Simulation summary

α-Li2O by WC → V/N 8 Å³/atom [observed: volume 8.22 Å³/atom (diffraction)]